{"formula": "yttrium orthoaluminate (YAlO3)", "sg": "P3m1, trigonal", "xc": "SevenNet-l3i5 (machine-learned potential)", "C44 [GPa]": 39.57, "Poisson's ratio (Hill)": 0.292, "v_L (polycrystal) [km/s]": 5.653, "speed of sound (shear waves, polycrystal) [km/s]": 3.064, "Debye temperature from elastic constants [K]": 437.4, "measured": "YAlO3 (Pnma): longitudinal speed of sound 8.127 km/s (isotropic value from measured K); YAlO3 (perovskite structure, Pnma): transverse speed of sound 4.57 km/s (polycrystal)"}
{"formula": "osmium trioxide (OsO3)", "sg": "Pm-3m, cubic", "xc": "optB88-vdW", "C44 [GPa]": 66.24, "Poisson's ratio (Hill)": 0.282, "v_L (polycrystal) [km/s]": 7.260, "speed of sound (shear waves, polycrystal) [km/s]": 4.003, "Debye temperature from elastic constants [K]": 562.1}
{"formula": "InGaGe", "sg": "P63/mmc", "xc": "PET-OMat-S (machine-learned potential)", "remark": "doubtful: it relaxed to a cell whose proportions differ from the given one's by over 8%", "C44 [GPa]": 9.45, "Poisson's ratio (Hill)": 0.379, "v_L (polycrystal) [km/s]": 2.955, "speed of sound (shear waves, polycrystal) [km/s]": 1.307, "Debye temperature from elastic constants [K]": 150.3}
{"formula": "HfNbCN", "sg": "P3m1, trigonal", "xc": "PET-OMAD-S (machine-learned potential)", "C44 [GPa]": 72.12}